Computed values

According to r²SCAN, NdPtSb in P63/mmc has a volume of 24.5 Å³ per atom.
At the r²SCAN level, Pd4P in P-421c shows an energy of formation of -0.42 eV per atom.
According to r²SCAN+rVV10, Zn3In2S4 in P-4m2 has a density of 4.74 g/cm³, an energy above competing phases of 111 meV/atom and a cohesive energy of 3.21 eV/atom.
At the DFT code (r²SCAN) level, sodium-doped SnSe with a dopant concentration of 10^20 cm⁻³, annealed at 275 °C after growth at 700 °C, an anion share of 1 and a hydrogen partial pressure of 10^−2.5 bar shows a log10 of the holes per cm³ of 20.44, an acceptor level of 0.00104 eV, a log10 of the compensating charge per cm³ of 16.09 and a supersaturation of -0.222 eV.
At the r²SCAN level, the V_O^{0} defect in ErBiGeO5 in Pbca (oxygen chemical potential at its upper limit) shows a defect formation energy of 3.92 eV.
At the r²SCAN level, InTiAsO6 in P312 shows an energy above competing phases of 34 meV/atom.
At the r²SCAN level, Co3B in Pnma shows a volume of 9.2 Å³ per atom. When it is measured, the volume is 9.54 Å³/atom (diffraction).
At the r²SCAN+rVV10 level, the V_S^{0} defect in NiHf2S6 in P-3m1 shows a change of the net moment by a vacancy of 2 μB.
According to HSE06, TlAlS2 in C2/m has a volume of 27.7 Å³ per atom.
According to VASP (PBEsol with hybrid band edges), 4H-SiC, doped with 10^17.5 cm⁻³ Al, grown at 1850 °C with anion share 1 and 10^−1 bar of hydrogen (remark: hydrogen from H2 or its compound with the anion, whichever gives it the lower chemical potential) has a log10 of the holes per cm³ of 15.56, a log10 of the compensating charge per cm³ of 13.89, a log10 of the solubility per cm³ of 19.89 and a supersaturation of -1.62 eV.
According to r²SCAN, Y5Pd2Sb in I4/mcm has a calculated band gap of 0.00 eV.
At the r²SCAN level, CeNi4Cd in F-43m shows a largest atomic moment of 0.06 μB, a magnetisation of 0.01 T, a size of the spin polarisation at Fermi level of 8 % and a lead of parallel spins over the best other order of 0.0 meV per magnetic atom.
According to our DFT code (PBEsol), BN: monolayer hexagonal BN with 3 C added and 1 N removed, structure bc6b81 has an energy from the start of -0.49 eV.
According to r²SCAN+rVV10, ThNCl in R-3m has a density of 7.08 g/cm³, an energy above competing phases of 73 meV/atom and a cohesive energy of 6.59 eV/atom.
According to DD-r²SCANH with spin-orbit coupling, palmierite-type Sr3V2O8 has an excess of the least direct gap over the band gap by DD-r2SCANH of 0.20 eV.
At the HSE06+D3 level, SnS2Br2 in P21/c shows a calculated least direct gap of 2.60 eV, a density of 4.48 g/cm³ and an energy above competing phases of 68 meV/atom.
According to HSE (33% exact exchange), magnesium-doped c-GaN with a doping level of 10^16 cm⁻³, grown in 10^0 bar of hydrogen at 850 °C (anion share 0.9) and post-annealed at 590 °C (remark: hydrogen from H2 or its compound with the anion, whichever gives it the lower chemical potential) has an acceptor level of 0.351 eV.
According to r²SCAN+rVV10, CsHf3ZrN5 in Pm (treated as non-magnetic) has a density of 7.57 g/cm³, a cohesive energy of 6.80 eV/atom and a states at Fermi level of 0.17 per eV per atom.
At the r²SCAN level, Na7O2Cl3 in I4/mmm shows a volume of 18.8 Å³ per atom.
At the r²SCAN level, Cu2CdO4 in Fddd shows a calculated band gap of 0.37 eV.
According to r²SCAN+rVV10, the (01-12) surface of BaInGeH in P3m1 (remark: may be polar) has a surface energy of 0.94 J/m².
At the PBEsol interface line-up with HSE06 oxide band edges level, ZrN on 1.8 nm HfO2 and 0.5 nm SiO2, cap plane with 1 Y, oxygen plane with 3 vacant, contact plane with 4 vacant shows an effective work function of 4.45 eV.
At the r²SCAN+rVV10 level, Pd3Tl in Pm-3m shows a volume of 16.3 Å³ per atom. Experimentally, Pd3Tl (I4/mmm) has a volume of 16.11 Å³/atom (diffraction).
At the r²SCAN level, NbSBr in I-4m2 shows an energy of formation of -1.25 eV per atom.